First-principles data

formula & symmetry & system & observed & theory & remark & result \\
\hline
tetragonal MgPb$_3$O$_4$ & P4mm, no. 99 & Sb$_{\mathrm{Pb}}$ center (site 3 of 3), 1/12 substitution & - & LAK & doubtful: it includes the strain energy of another functional's geometry & energy of substitution 1.12 eV \\
tetragonal ordered PbS$_{0.5}$Se$_{0.5}$ (100) & P4/nmm, no. 129 & slab thickness = 4.3 Å & - & SevenNet-l3i5 (machine-learned potential) & - & surface energy 0.15 J m-2 \\
monoclinic Ag & C2/m, no. 12 & - & Ag (Fm-3m): volume = 16.87 Å³/atom (diffraction) & PET-MAD-S 1.6 (machine-learned potential) & - & volume 17.5 Å³/atom \\
trigonal Ta$_2$C & P$\bar{3}$1m, no. 162 & - & Ta2C (P-3m1): formation enthalpy = -197.5 kJ/mol, or -0.6823 eV/atom (298 K) & PBE & - & formation energy per atom -0.61 eV per atom \\